Calculated properties

Mg3TeSe2 (space group P-3m1), (01-12) surface | r2SCAN | ionization energy 4.59 eV
MgPtCl4 (space group Cmmm) | HSE06 | theoretical Eg 2.76 eV
RbLi₁₁TaSb₃S₁₆ (space group No. 4) | r2SCAN+rVV10 | bulk modulus 27 GPa
Ba3SrIn4O10 (space group P42/mmc) | r2SCAN | theoretical Eg 0.82 eV
Ta₃VC₄ (space group No. 221), hydrogen interstitial defect (Hᵢ) | r2SCAN | M_tot(host cell + one H atom) − M_tot(host cell) 0.01 μ_B
La₂BiTaO₇ (space group No. 20) | PBEsol | formation enthalpy -2.88 eV atom⁻¹
Ba2HfTaO6 (space group Fm-3m), (100) surface | r2SCAN | surface energy per unit area 1.25 J m⁻²
LaScO₃ (space group No. 161) | HSE06 | theoretical Eg (with SOC) 5.96 eV | decomposition energy (negative if stable) 23 meV per atom; vs experiment: LaScO3 (Pnma): band gap = 6.0 eV (onset of optical conductivity)
Ba₄Ge₃O₁₀ (space group No. 15) | r2SCAN | formation enthalpy -2.54 eV atom⁻¹
CsZr₃N₄ (space group No. 166) | r2SCAN | magnetic moment per atom 0.00 μ_B/atom
CuAlSi2As4 (space group I-4), (110) surface | r2SCAN (remark: may be polar) | surface energy per unit area 0.83 J m⁻²
MnIn₂₃As₈Se₂₃Br (space group No. 8) | r2SCAN+rVV10 | formation enthalpy -0.58 eV atom⁻¹
TiTcSi (space group No. 189) | LDA | formation enthalpy -0.88 eV atom⁻¹
HfNi₂Zn₃ (space group No. 191) | r2SCAN | ρ_calc 9.86 g cm⁻³ | decomposition energy (negative if stable) 13 meV per atom | cohesive energy (E_coh) 3.67 eV atom⁻¹ | density of states at the Fermi energy 0.69 per eV per atom
Be2SeS (space group I-42d) | a search for surface states (r2SCAN) (remark: may differ on a face or cut of like energy) | theoretical surface electronic gap from a semilocal exchange-correlation functional 3.02 eV
(2-1-11) Ta₆MoN₇ surface (space group No. 144) | r2SCAN | surface energy per unit area 3.04 J m⁻²